Calculated properties

PtMg2 (#140) by BEEF-vdW → average volume per atom 19 Å³ per atom
In2GaAlP4 (Cm) by PBEsol → average volume per atom 23 Å³ per atom
Au5IrCr2 (#139) by PET-OMat-S (machine-learned potential) → average volume per atom 17 Å³ per atom
Zn3STe2 (#44) by r2SCAN → average volume per atom 25 Å³ per atom
Al5GaAs5Sb (#156) by GFN1-xTB (tight binding) → average volume per atom 23 Å³ per atom
AuScGe (#186), uniaxial [11-20] strain of +0.5% by HSE06 → average volume per atom 19 Å³ per atom; vs measured: unstrained AuScGe (P63mc): volume 18.34 Å³/atom (diffraction)
GaZn2Ca3 (#123), biaxially strained by +0.5% in the (100) plane by PET-OMAD-S (machine-learned potential) → average volume per atom 24 Å³ per atom
MoTa4 (#166), uniaxial [11-20] strain of +0.75% by PBEsol → average volume per atom 17 Å³ per atom
WNbO4 (#6) by r²SCAN+D3(BJ) → average volume per atom 12 Å³ per atom
PtAg2In (I-4m2) by SevenNet-0 (machine-learned potential) (remark: doubtful: it relaxed to a cell whose proportions differ from the given one's by over 8%) → average volume per atom 18 Å³ per atom
AlGaMgO4 (#74) by r2SCAN → average volume per atom 10 Å³ per atom
AlCu2BS4 (#82) by HISS → average volume per atom 16 Å³ per atom
ZnYAsS (#166) by r²SCAN+D3(BJ) → average volume per atom 22 Å³ per atom
Sc4Te3SeS3 (#5) by vdW-DF-cx → average volume per atom 24 Å³ per atom
Ti2AuB2 (Cmmm) by r²SCAN+SOC → average volume per atom 12 Å³ per atom
In2Ir3CoZr2 (#21), biaxially strained by +3% in the (010) plane by HSE06 → average volume per atom 17 Å³ per atom